Calculated properties

formula, space group, system, method, result, lab value
Tl2CdSnSe4, I-42m, -, HSEsol, V/N 27.4 Å^3/atom, -
orthorhombic Ba₃P₃O₁₀Cl, #29, -, RPBE, formation enthalpy -2.56 eV per atom, -
monoclinic Ba₂GaSe₄, #14, at the r2SCAN+rVV10 geometry, CAM-B3LYP, calculated direct gap Eg^dir 4.68 eV, band gap = 1.63 eV (UV/vis/NIR diffuse reflectance)
rocksalt RbF, #225, -, r2SCAN0, highest phonon frequency as q → 0 including the nonanalytic term 278 1/cm; LO phonon frequency at Γ 278 1/cm, "zone-centre LO phonon = 286 cm⁻¹ (NaCl structure, 80 K, inelastic neutron scattering)"
CuSiO3·H2O, R-3, -, vdW-DF-cx, cell length a 14.615 Å; unit cell dimension c 7.771 Å, "a = 14.61, c = 7.8 Å (dioptase (phenacite type), 298 K, X-ray diffraction)"
Li2ZnSnSe4, Pc, -, BLYP, formation enthalpy -0.89 eV per atom, -
rhombohedral LiCa₃OsO₆, #167, -, r2SCAN0, calculated band gap 3.99 eV, -
tetragonal LiBa₄Ga₅Se₁₂, #114, -, BLYP, formation enthalpy -1.27 eV per atom, -
Laves phase CsBi₂, -, -, vdW-DF3-opt2, V/N 37.9 Å^3/atom, -
antifluorite K₂S, -, -, PBEsol, formation enthalpy -1.08 eV per atom, formation enthalpy = -380.7 kJ/mol (298 K)
FeB-type YNi, Pnma, -, vdW-DF3-opt2, V/N 19.6 Å^3/atom, volume = 20.34 Å³/atom (diffraction)
naquite (FeSi), -, -, PBE0, aggregate shear modulus 127 GPa; effective isotropic Young modulus Y 301 GPa; ν (polycrystalline) 0.181; elastic constant C11 308 GPa; elastic constant C12 81.1 GPa; elastic constant C13 81.1 GPa, "shear modulus = 116.5 GPa (ultrasonic interferometry with synchrotron X-rays), Young's modulus = 310 GPa, C11 = 346.3 GPa (single crystal, 6.5 K, ultrasonic pulse-echo), C12 = 105.8 GPa (single crystal, 6.5 K, ultrasonic pulse-echo)"
RbInS2, C2/c, -, r2SCAN0, cell length a 11.128 Å; b lattice parameter 11.127 Å; unit cell dimension c 15.651 Å; angle β between lattice vectors a and c 100.30 degrees, "a = 11.065, b = 11.064, c = 15.58 Å (single crystal, 153 K, single-crystal X-ray diffraction, on the paper's own axes)"
LiF, Fm-3m, -, PBE, aggregate shear modulus 46.2 GPa; effective isotropic Young modulus Y 113 GPa; ν (polycrystalline) 0.221; elastic constant C11 108 GPa; elastic constant C12 46.5 GPa; elastic constant C13 46.5 GPa, "shear modulus = 45.8 GPa (300 K, sqrt(C44(C11-C12)/2) from single-crystal constants), Young's modulus = 110 GPa, Poisson's ratio = 0.225, C11 = 111.2 GPa (single crystal, 300 K), C12 = 47.67 GPa (NaCl type, single crystal, 298 K)"
Heusler Pd₂TiSn, #225, -, "MACE-MPA-0 (a learned potential that was trained on PBE), at its own relaxed structure and not DFT's", formation enthalpy -0.60 eV per atom, -
cubic Yb₂Ti₂O₇, #227, -, r2SCAN+rVV10, cell length a 9.989 Å, "a = 10.007 Å (cubic pyrochlore, 100 K, neutron powder diffraction)"